First-principles data

[PET-MAD-S 1.6 (machine-learned potential)] Si3Ge5 in Pm: mean atomic volume = 22 Å^3/atom
[DFT (r2SCAN)] nickel chromate in Cmcm, No. 63: mean atomic volume = 11 Å^3/atom [measured: volume = 11.51 Å³/atom (diffraction)]
[MACE-MPA-0 (machine-learned potential)] HfSiS in P4/nmm: mean atomic volume = 17 Å^3/atom [measured: volume = 16.52 Å³/atom (diffraction)]
[DFT-PBEsol] cubic zirconium nitride, -0.8% uniaxial strain parallel to [110]: mean atomic volume = 12 Å^3/atom [measured: unstrained ZrN (Fm-3m): volume = 11.99 Å³/atom (diffraction)]
[PBE+D3(BJ)] antimony sulfoiodide in P2₁/m, No. 11, -1% uniaxial strain parallel to [100]: mean atomic volume = 31 Å^3/atom [measured: unstrained SbSI (Pnma): volume = 29.49 Å³/atom (diffraction)]
[SevenNet-0 (machine-learned potential)] MgLi₂ in Fd-3m, No. 227, under biaxial strain of -1% in the (001) plane: mean atomic volume = 20 Å^3/atom
[PET-OMat-S (machine-learned potential)] ordered PtGe₀.₅Si₀.₅ in Pmc2₁, No. 26, -3% uniaxial strain parallel to [010]: mean atomic volume = 16 Å^3/atom
[PBEsol+D3] beta-indium monoselenide in P6₃/mmc, No. 194: mean atomic volume = 28 Å^3/atom